First-principles data

Calculations on LiInSe2 in I4/mcm with PET-OMAD-S (machine-learned potential) (remark: without LO-TO splitting) yield a highest Γ-point phonon frequency of 241 1/cm.
With PBEsol+D3(BJ), we obtain for rutile GeO2 in P42/mnm (at 3 GPa) (remark: without LO-TO splitting) a highest Γ-point phonon frequency of 867 1/cm. Experimentally, GeO2 (rutile-type, P42/mnm) at ambient pressure has a highest zone-centre phonon of 873 cm⁻¹ (300 K, micro-Raman spectroscopy).
With r2SCAN+D3(BJ), we obtain for HfGeO4 in Cmmm (remark: without LO-TO splitting) a highest Γ-point phonon frequency of 828 1/cm.
Calculations on LiMg7 in P-6m2 ((0001)-plane biaxial strain: +1%) with MEAM (force field) (remark: without LO-TO splitting) yield a highest Γ-point phonon frequency of 245 1/cm.
Calculations on MgGeN2 in R3m (at 15 GPa) with GGA-PBE (remark: without LO-TO splitting) yield a highest Γ-point phonon frequency of 861 1/cm.
Calculations on CsTlBr2 in P-3m1 with SCAN (remark: without LO-TO splitting) yield a highest Γ-point phonon frequency of 94 1/cm.
With PET-OMAD-S (machine-learned potential), we obtain for K2NiF4-type Ba2PbO4 ([001], [110] shear strain component = +3.6%) (remark: without LO-TO splitting) a highest Γ-point phonon frequency of 547 1/cm.
Calculations on zinc-blende CdS with AM05 (remark: without LO-TO splitting) yield a highest Γ-point phonon frequency of 235 1/cm. Measurements on CdS (F-43m) find a highest zone-centre phonon of 246 cm⁻¹ (film, 4.1 nm, 100 K, in situ resonant Raman).
Calculations on K3Sb in Fm-3m (at 2 GPa) with PET-OMat-S+D3(BJ) (machine-learned potential) (remark: without LO-TO splitting) yield a highest Γ-point phonon frequency of 138 1/cm.
With PET-MAD-S 1.6 (machine-learned potential), we obtain for BaIn2P2 in P6_3/mmc (remark: without LO-TO splitting) a highest Γ-point phonon frequency of 270 1/cm.
With GGA-PBEsol, we obtain for AlYO3 in P3m1 (remark: without LO-TO splitting) a highest Γ-point phonon frequency of 730 1/cm.
With PET-OMat-S (machine-learned potential), we obtain for Hf3Nb2WN6 in Cmmm (remark: without LO-TO splitting) a highest Γ-point phonon frequency of 570 1/cm.
With GGA-PBE, we obtain for PNbS4 in I-4 ((001)-plane biaxial strain: -2%) (remark: without LO-TO splitting) a highest Γ-point phonon frequency of 414 1/cm.
Calculations on SrCaZr2O6 in P4/mmm with MACE-MPA-0 (machine-learned potential) (remark: without LO-TO splitting) yield a highest Γ-point phonon frequency of 798 1/cm.
Calculations on ordered Hf0.5Zr0.5N in P4/mmm ((001)-plane biaxial strain: +3%) with GGA-PBE (remark: without LO-TO splitting) yield a highest Γ-point phonon frequency of 514 1/cm.
With GGA-PBE, we obtain for Sr4AlSbO8 in C2/m (remark: without LO-TO splitting) a highest Γ-point phonon frequency of 741 1/cm.
With GGA-PBE, we obtain for WZ AlAs (remark: without LO-TO splitting) a highest Γ-point phonon frequency of 349 1/cm. In experiments on AlAs (zinc blende, F-43m), the highest zone-centre phonon is 363 cm⁻¹ (Raman).
With GFN1-xTB (tight binding), we obtain for SnSi4C5 in P3m1 (remark: without LO-TO splitting) a highest Γ-point phonon frequency of 877 1/cm.
Calculations on B2 BeCo with GGA-PBEsol (remark: without LO-TO splitting) yield a highest Γ-point phonon frequency of 544 1/cm.
Calculations on β-MoSi2 in P6_222 (+2.4% axial strain along [1-100] at fixed cross-section) with GGA-PBEsol (remark: without LO-TO splitting) yield a highest Γ-point phonon frequency of 409 1/cm. In experiments on unstrained MoSi2 (I4/mmm), the highest zone-centre phonon is 440 cm⁻¹ (Raman scattering).
With RPBE, we obtain for MgAgAs-type ScAuSn (uniaxially strained by -1.5% along [001]) (remark: without LO-TO splitting) a highest Γ-point phonon frequency of 196 1/cm.
Calculations on Zn5HgTe6 in P3m1 with Stillinger-Weber (force field) (remark: without LO-TO splitting) yield a highest Γ-point phonon frequency of 276 1/cm.
Calculations on trigonal Te with PBE+D3(BJ) (remark: without LO-TO splitting) yield a highest Γ-point phonon frequency of 127 1/cm. When it is measured, the highest zone-centre phonon is 140 cm⁻¹ (trigonal, 300 K, Raman scattering).
With PET-OMAD-S+D3(BJ) (machine-learned potential), we obtain for ordered GaTe0.25Se0.25S0.5 in P3m1 (uniaxially strained by +1% along [1-100]) (remark: without LO-TO splitting) a highest Γ-point phonon frequency of 334 1/cm.
With rigid-ion Morse (force field), we obtain for rutile TiO2 in P42/mnm (+3.6% shear strain between [110] and [001]) (remark: without LO-TO splitting) a highest Γ-point phonon frequency of 885 1/cm. When unstrained TiO2 (rutile, P42/mnm) is measured, the highest zone-centre phonon is 826 cm⁻¹ (B2g, highest Raman-active mode).
Calculations on CuIn2 in P-3m1 with r²SCAN (remark: without LO-TO splitting) yield a highest Γ-point phonon frequency of 174 1/cm.
With LDA, we obtain for B2 TiPt in Pm-3m (remark: without LO-TO splitting) a highest Γ-point phonon frequency of 151 1/cm.
Calculations on ordered NbWS0.5Se3.5 in P3m1 with GFN1-xTB (tight binding) (remark: without LO-TO splitting) yield a highest Γ-point phonon frequency of 411 1/cm.
Calculations on BaPd2PAs in P4mm with GGA-PBE (remark: without LO-TO splitting) yield a highest Γ-point phonon frequency of 272 1/cm.
With GFN1-xTB (tight binding), we obtain for Al4As3Bi in P3m1 (remark: without LO-TO splitting) a highest Γ-point phonon frequency of 329 1/cm.
With MACE-MPA-0 (machine-learned potential), we obtain for ordered Ga0.8Al0.2N in C2/m (remark: without LO-TO splitting) a highest Γ-point phonon frequency of 626 1/cm.
With r²SCAN, we obtain for LiCrRu2 in Fm-3m (remark: without LO-TO splitting) a highest Γ-point phonon frequency of 517 1/cm.